DFT results

rhombohedral MgHg2ZnS4 (R3m, no. 160); SevenNet-l3i5 (machine-learned potential); GH: 16.33 GPa; E_VRH: 44.32 GPa; elastic stiffness coefficient c11: 75.89 GPa; elastic stiffness coefficient c12: 40.79 GPa; elastic stiffness coefficient c13: 35.81 GPa; elastic stiffness coefficient c33: 89.70 GPa
TiAuAl (F-43m); PET-OMat-S+D3(BJ) (machine-learned potential); GH: 57.21 GPa; E_VRH: 148.6 GPa; elastic stiffness coefficient c11: 180.6 GPa; elastic stiffness coefficient c12: 93.92 GPa; elastic stiffness coefficient c44: 68.90 GPa; νH: 0.298
monoclinic Sr4Cu3AgZn2 (Cm, no. 8); MACE-MPA-0 (machine-learned potential); GH: 16.14 GPa; E_VRH: 41.11 GPa; max. Γ phonon freq. (computed cell): 194.0 1/cm; formation energy referenced to the Immm phases of Sr2Cu2Zn and Sr2Ag2Zn: 0.081 meV/atom; νH: 0.273; polycrystalline longitudinal sound velocity: 3.217 km/s
monoclinic PbGe2Br6 (C2/m, no. 12); rVV10; GH: 8.04 GPa; E_VRH: 21.22 GPa; νH: 0.320
rhombohedral Y5Sc3As7P (R3m, no. 160); PET-OMAD-S (machine-learned potential); GH: 52.12 GPa; E_VRH: 129.1 GPa; max. Γ phonon freq. (computed cell): 261.3 1/cm; formation energy referenced to the R-3m phases of Y5Sc3As8 and Y5Sc3P8: 3.492 meV/atom; νH: 0.238; polycrystalline longitudinal sound velocity: 5.332 km/s
tetragonal hafnium oxide (P42/nmc, no. 137); r2SCAN; GH: 69.22 GPa; E_VRH: 186.8 GPa; elastic stiffness coefficient c11: 407.6 GPa; elastic stiffness coefficient c12: 252.8 GPa; elastic stiffness coefficient c13: 68.89 GPa; elastic stiffness coefficient c33: 328.5 GPa; vs experiment: HfO2 (P21/c): shear modulus = 109.2 GPa (powder, sonic resonance at room temperature); HfO2 (phase not stated): Young's modulus = 220 GPa
monoclinic SrCa4MgO6 (C2/m, no. 12); rigid-ion Morse (force field); GH: 61.88 GPa; E_VRH: 156.9 GPa; max. Γ phonon freq. (computed cell): 568.0 1/cm; formation energy referenced to the C2/m phases of SrCa5O6 and SrMg5O6: 25.65 meV/atom; νH: 0.268; polycrystalline longitudinal sound velocity: 7.194 km/s
orthorhombic Co4Ni3 (Immm, no. 71); PET-OMat-S (machine-learned potential); GH: 93.87 GPa; E_VRH: 240.5 GPa; νH: 0.281; polycrystalline longitudinal sound velocity: 5.840 km/s; transverse elastic wave velocity in the polycrystal: 3.223 km/s; Debye characteristic temperature from elastic data: 483.6 K
monoclinic CdHg6SeTe2S4 (Cm, no. 8); Stillinger-Weber (force field); GH: 20.68 GPa; E_VRH: 55.25 GPa; max. Γ phonon freq. (computed cell): 343.1 1/cm; formation energy referenced to the Imm2 phases of CdHg6SeTe6 and CdHg6SeS6: 11.31 meV/atom; νH: 0.336; polycrystalline longitudinal sound velocity: 3.313 km/s
monoclinic Ti4Co3IrGe4 (Pm, no. 6); PET-OMat-S (machine-learned potential); GH: 69.60 GPa; E_VRH: 182.7 GPa; max. Γ phonon freq. (computed cell): 307.9 1/cm; formation energy referenced to the Pnma phases of TiIrGe and TiCoGe: 2.553 meV/atom; νH: 0.312; polycrystalline longitudinal sound velocity: 5.566 km/s
hexagonal Co3Pd2 (P-6m2, no. 187); EAM (force field); GH: 58.11 GPa; E_VRH: 157.6 GPa; elastic stiffness coefficient c11: 270.9 GPa; elastic stiffness coefficient c12: 160.8 GPa; elastic stiffness coefficient c13: 123.7 GPa; elastic stiffness coefficient c33: 284.5 GPa
cubic BaSrTiSnO6 (F-43m, no. 216); SevenNet-l3i5 (machine-learned potential); GH: 89.84 GPa; E_VRH: 225.2 GPa; max. Γ phonon freq. (computed cell): 767.9 1/cm; νH: 0.253; polycrystalline longitudinal sound velocity: 6.731 km/s; transverse elastic wave velocity in the polycrystal: 3.869 km/s
orthorhombic K2Li4SbAs (Pmm2, no. 25); AM05; GH: 11.72 GPa; E_VRH: 28.93 GPa; max. Γ phonon freq. (computed cell): 426.6 1/cm; formation energy referenced to the Pmmn phases of KLi2As and KLi2Sb: 6.454 meV/atom; νH: 0.235; polycrystalline longitudinal sound velocity: 3.705 km/s
tetragonal DyTi2In4 (I4/mmm, no. 139); PET-OMat-S (machine-learned potential); GH: 41.72 GPa; E_VRH: 105.4 GPa; elastic stiffness coefficient c11: 124.6 GPa; elastic stiffness coefficient c12: 57.62 GPa; elastic stiffness coefficient c13: 53.36 GPa; elastic stiffness coefficient c33: 95.90 GPa
orthorhombic RhCu5Al6 (Cmmm, no. 65); PET-OMat-S (machine-learned potential); GH: 31.16 GPa; E_VRH: 86.50 GPa; νH: 0.388; polycrystalline longitudinal sound velocity: 5.298 km/s; transverse elastic wave velocity in the polycrystal: 2.267 km/s; Debye characteristic temperature from elastic data: 322.0 K
monoclinic Y6BS5 (C2/m, no. 12); SevenNet-l3i5 (machine-learned potential); GH: 42.16 GPa; E_VRH: 109.0 GPa; νH: 0.293; polycrystalline longitudinal sound velocity: 5.545 km/s; transverse elastic wave velocity in the polycrystal: 3.000 km/s; Debye characteristic temperature from elastic data: 362.4 K
monoclinic FeCoNi2 (Pm, no. 6); EAM (force field) (remark: doubtful: it relaxed to a cell whose proportions differ from the given one's by over 8%); GH: 63.57 GPa; E_VRH: 168.6 GPa; max. Γ phonon freq. (computed cell): 313.0 1/cm; νH: 0.326; polycrystalline longitudinal sound velocity: 5.334 km/s; transverse elastic wave velocity in the polycrystal: 2.709 km/s
monoclinic ZrSiS4 (P2/m, no. 10); PET-OMat-S+D3(BJ) (machine-learned potential); GH: 26.29 GPa; E_VRH: 65.21 GPa; formation energy referenced to the P-3m1 phases of SiS2 and ZrS2: 126.4 meV/atom; νH: 0.240
orthorhombic Na2AgCl3 (Fmmm, no. 69); r2SCAN; GH: 14.70 GPa; E_VRH: 38.65 GPa; elastic stiffness coefficient c11: 52.84 GPa; elastic stiffness coefficient c12: 30.87 GPa; elastic stiffness coefficient c13: 20.02 GPa; elastic stiffness coefficient c33: 65.36 GPa
HfTi3Ga2 (Pmc21); PET-OMAD-S (machine-learned potential); GH: 39.01 GPa; E_VRH: 105.1 GPa; νH: 0.347; polycrystalline longitudinal sound velocity: 4.704 km/s; transverse elastic wave velocity in the polycrystal: 2.278 km/s; Debye characteristic temperature from elastic data: 296.5 K
Cr2CoGaO6 (R3); PET-OMat-S+D3(BJ) (machine-learned potential); GH: 107.6 GPa; E_VRH: 275.1 GPa; elastic stiffness coefficient c11: 355.8 GPa; elastic stiffness coefficient c12: 146.3 GPa; elastic stiffness coefficient c13: 138.6 GPa; elastic stiffness coefficient c33: 307.4 GPa
rhombohedral SrGe2P2 (R-3m, no. 166); rVV10; GH: 34.39 GPa; E_VRH: 82.60 GPa; elastic stiffness coefficient c11: 108.9 GPa; elastic stiffness coefficient c12: 27.07 GPa; elastic stiffness coefficient c13: 24.38 GPa; elastic stiffness coefficient c33: 60.97 GPa
orthorhombic La4Cu4AsP3 (Imm2, no. 44); PET-OMat-S (machine-learned potential); GH: 62.97 GPa; E_VRH: 153.7 GPa; max. Γ phonon freq. (computed cell): 330.6 1/cm; formation energy referenced to the P63/mmc phases of LaCuP and LaCuAs: 2.596 meV/atom; νH: 0.221; polycrystalline longitudinal sound velocity: 5.152 km/s
orthorhombic BaSc2HfO6 (Pmc21, no. 26); PBEsol; GH: 76.58 GPa; E_VRH: 199.0 GPa; νH: 0.299
rhombohedral Sr4RuO6 (R-3c, no. 167); SevenNet-l3i5 (machine-learned potential); GH: 42.35 GPa; E_VRH: 110.2 GPa; elastic stiffness coefficient c11: 134.9 GPa; elastic stiffness coefficient c12: 64.42 GPa; elastic stiffness coefficient c13: 59.90 GPa; elastic stiffness coefficient c33: 201.6 GPa
trigonal Ni7Cu2 (P-31m, no. 162); EAM (force field); GH: 75.69 GPa; E_VRH: 198.8 GPa; elastic stiffness coefficient c11: 305.4 GPa; elastic stiffness coefficient c12: 127.5 GPa; elastic stiffness coefficient c13: 102.6 GPa; elastic stiffness coefficient c33: 323.1 GPa
trigonal ZrNi3Zn2 (P-3m1, no. 164); MACE-MPA-0 (machine-learned potential); GH: 22.30 GPa; E_VRH: 63.42 GPa; elastic stiffness coefficient c11: 207.2 GPa; elastic stiffness coefficient c12: 106.5 GPa; elastic stiffness coefficient c13: 93.83 GPa; elastic stiffness coefficient c33: 212.4 GPa
orthorhombic Ru6CoRhAl8 (Cmmm, no. 65); PET-OMat-S (machine-learned potential); GH: 101.9 GPa; E_VRH: 259.7 GPa; max. Γ phonon freq. (computed cell): 355.3 1/cm; formation energy referenced to the I4/mmm phases of Ru3CoAl4 and Ru3RhAl4: 0.952 meV/atom; νH: 0.274; polycrystalline longitudinal sound velocity: 6.536 km/s
triclinic NaBH3 (P-1, no. 2); PET-OMAD-S (machine-learned potential); GH: 9.63 GPa; E_VRH: 25.44 GPa; νH: 0.320; polycrystalline longitudinal sound velocity: 5.284 km/s; transverse elastic wave velocity in the polycrystal: 2.717 km/s; Debye characteristic temperature from elastic data: 429.7 K
monoclinic Sb2Te5 (C2/m, no. 12); SevenNet-l3i5+D3(BJ) (machine-learned potential); GH: 10.25 GPa; E_VRH: 27.43 GPa; νH: 0.338
triclinic MgHg2SSe2 (P1, no. 1); HSE06; GH: 17.14 GPa; E_VRH: 46.37 GPa; νH: 0.353; polycrystalline longitudinal sound velocity: 3.464 km/s; transverse elastic wave velocity in the polycrystal: 1.653 km/s; Debye characteristic temperature from elastic data: 184.1 K
orthorhombic bromine monochloride (Cmcm, no. 63); PET-MAD-S 1.6+D3(BJ) (machine-learned potential); GH: 8.26 GPa; E_VRH: 19.98 GPa; νH: 0.210